monoclinic Ag2In2GeSe6 in Cc was studied in SCAN, where its formation energy equals -0.41 eV per atom. Within DFT (PBEsol), Heusler Rh2MnGe in Fm-3m is found to have a formation energy of -0.41 eV per atom. Within BEEF-vdW, cubic Cs2KMnF6 is found to have a volume of 20.4 Å³ per atom. Within RPBE, tetragonal CoSb2O6 in P4_2/mnm is found to have a formation energy of -1.06 eV per atom. Within r2SCAN+D4, C14 TaMn2 is found to have a spin moment of Ta of 0.01 μB and a spin moment of Mn of 2.71 μB. δ-AlO(OH) in Pmn2_1 was studied in rev-vdW-DF2, where its volume equals 7.2 Å³ per atom. When AlO(OH) (Pmn21) is measured, the volume is 7.05 Å³/atom (diffraction). O'3-NaNiO2 in C2/m was studied in PBE+U, where its lattice constant a equals 5.460 Å, its lattice constant b equals 2.910 Å, its lattice constant c equals 5.670 Å and its cell angle β equals 111.26 degrees. In experiments on it, a = 5.319, b = 2.845, c = 5.583 Å (Rietveld refinement of powder X-ray and neutron diffraction, on the paper's own axes). Within r2SCAN+D3, greenockite (CdS) is found to have a bulk modulus of 63 GPa. Experimentally, it has a bulk modulus of 62.6 GPa (wurtzite). Within PBE+D3, AlB2-type MgB2 is found to have an isotropic shear modulus of 129 GPa, an isotropic Young's modulus of 303 GPa, an isotropic Poisson's ratio of 0.176, an elastic constant C11 of 446 GPa, an elastic constant C12 of 60.4 GPa and an elastic constant C13 of 39.2 GPa. As measured, it has a shear modulus of 115.3 GPa (ceramic, resonant ultrasound spectroscopy), a Young's modulus of 272.5 GPa (ceramic, resonant ultrasound spectroscopy) and a Poisson's ratio of 0.183 (ceramic, resonant ultrasound spectroscopy). Within HISS, cubic Cs2AgBiBr6 in Fm-3m (based on the r²SCAN-rVV10 crystal structure) is found to have a calculated band gap of 2.43 eV. Experimentally, it has a band gap of 1.95 eV (double perovskite, single crystal, indirect). Within r2SCAN0, hcp Zn in P6_3/mmc (remark: without LO-TO splitting) is found to have a highest zone-center phonon of 131 cm⁻¹. In the lab, Zn (P63/mmc) shows a highest zone-centre phonon of 4.57 THz, or 152 cm⁻¹ (hcp, 80 K, Γ3+ mode). Within RPBE, trigonal Ca3Ga3TaSi2O14 in P321 is found to have a calculated band gap of 3.86 eV. Within RPBE, cubic Cu2NiSn in Fm-3m is found to have a lattice constant a of 6.143 Å. As measured, it has a = 5.958 Å (Cu2MnAl type). Within BEEF-vdW, orthorhombic YNiSi3 in Cmmm is found to have a volume of 16.4 Å³ per atom. Measurements on YNiSi3 (Amm2) find a volume of 16.59 Å³/atom (diffraction). Within HSE06 hybrid DFT, green phase BaHo2CuO5 (remark: 4f levels left out) is found to have a calculated least direct gap of 3.77 eV. Within optB88-vdW, cubic La2O3 in Ia-3 is found to have a volume of 18.4 Å³ per atom. Experimentally, it has a volume of 18.62 Å³/atom (diffraction). orthorhombic Cr3C2 in Pnma was studied in rev-vdW-DF2, where its magnetic moment equals 0.00 μB per atom. Within LAK, orthorhombic Rb3Ti3O(PO4)3(P2O7) in Pca2_1 (at the r²SCAN equilibrium geometry) is found to have a calculated least direct gap of 3.21 eV. In the lab, it shows a band gap of 3.54 eV (orthorhombic, UV-Vis diffuse reflectance). Within DFT (PBEsol), paramelaconite (Cu4O3) is found to have a lattice constant a of 5.804 Å and a lattice constant c of 9.775 Å. In experiments on it, a = 5.837, c = 9.932 Å (paramelaconite). CsCl-type TlI in Pm-3m was studied in PET-MAD, harmonic, on a structure that the potential relaxed and DFT didn't (remark: without LO-TO splitting), where its highest zone-center phonon equals 25 cm⁻¹. Experiment gives it a zone-centre TO phonon of 52 cm⁻¹ (CsCl type). rhombohedral NaYbS2 in R-3m was studied in r2SCAN+rVV10 (remark: in its own antiferromagnetic order), where its magnetic moment equals 0.00 μB per atom. In the lab, it shows a saturation moment per atom of 0.4 μB (in a saturating field, in the basal plane, high-field magnetization). Within MS2, trigonal CaZn2P2 in P-3m1 is found to have a lattice constant a of 4.004 Å and a lattice constant c of 6.780 Å. In the lab, it shows a = 4.038, c = 6.836 Å (CaAl2Si2 type, X-ray diffraction). orthorhombic Ru2Si3 was studied in DFT (PBEsol), where its volume equals 13.6 Å³ per atom. When it is measured, the volume is 13.45 Å³/atom (diffraction). MgCu2-type CaAl2 was studied in r2SCAN meta-GGA, where its volume equals 21.2 Å³ per atom. Experimentally, CaAl2 (Fd-3m) has a volume of 21.49 Å³/atom (diffraction).